DFT-PBE run on MgGeN₂ [R3m, rhombohedral], +2.4% biaxial strain in the (0001) plane, other dimensions held finished: E(ε) − E(0) = 13.31 meV atom⁻¹, mean in-plane stress σ∥ (positive = tensile) = 7.094 GPa
SevenNet-l3i5+D3(BJ) (machine-learned potential) run on NaN₃ [R3̄m, rhombohedral] finished: C44 = 2.75 GPa, VRH Poisson's ratio = 0.396, longitudinal sound velocity vl (polycrystalline) = 4.730 km/s, vt (polycrystal) = 1.965 km/s, elastic-constant Debye temperature TD = 271.6 K
DFT (LDA) run on Li₅Ba [P6/mmm, hexagonal] (remark: without LO-TO splitting) finished: highest phonon wavenumber at q = 0 (without LO–TO splitting) = 340 cm⁻¹
DFT-PBEsol run on Cu₂SrSb₂ [P3̄m1, trigonal] finished: product of resistivity and electron mean free path along the c direction = 21.69 10⁻¹⁶ Ω m²
DFT-PBEsol run on CdY [Pm3̄m, cubic] finished: bulk modulus = 64 GPa
DFT-PBEsol run on Hf₂CSn MAX phase [P6₃/mmc, hexagonal] finished: density of states within about 0.2 eV of the Fermi energy = 0.372 states/eV per atom
PBE+SOC run on InAlP2 [P3m1], +1.6% biaxial strain in the (0001) plane, other dimensions held finished: electron band mass = 0.19 m_e
DFT-PBEsol run on GaBAs₂ [P4̄m2, tetragonal] finished: vt (polycrystal) = 3.538 km/s, elastic-constant Debye temperature TD = 446.0 K
DFT (r2SCAN) run on SrHgO2 [R-3m], +0.75% biaxial strain in the (0001) plane finished: strain component in the direction normal to (0001) = -0.376 %
DFT-PBEsol run on zinc-blende AlP [F-43m], +1% biaxial strain in the (001) plane finished: softest optical mode frequency at q = 0 (negative if unstable) = 427.9 cm⁻¹, orientation-averaged phonon thermal conductivity at 300 K = 84.67 W m⁻¹ K⁻¹, κ_lat ⊥ c at 300 K = 86.35 W m⁻¹ K⁻¹, c-axis lattice thermal conductivity at 300 K = 81.32 W m⁻¹ K⁻¹, Tr(κL)/3 at 300 K with zero isotopic mass variance = 84.67 W m⁻¹ K⁻¹ [experiment: unstrained AlP (cubic, F-43m): thermal conductivity 92 W/(m K); unstrained AlP (zincblende, F-43m): thermal conductivity 90 W/(m K) (298 K), thermal conductivity 0.9 W/(cm K), or 90 W/(m K)]
DFT-PBEsol run on zincblende ZnSe, +1.6% biaxial strain in the (001) plane (remark: without LO-TO splitting) finished: highest phonon wavenumber at q = 0 (without LO–TO splitting) = 205 cm⁻¹ [experiment: unstrained ZnSe (zinc blende, F-43m): highest zone-centre phonon 205 cm⁻¹ (powder, 300 K, Raman scattering)]
DFT (LDA) run on NaI [Fm-3m], at 2 GPa finished: hole conductivity effective mass (directional harmonic mean) = 0.645 m_e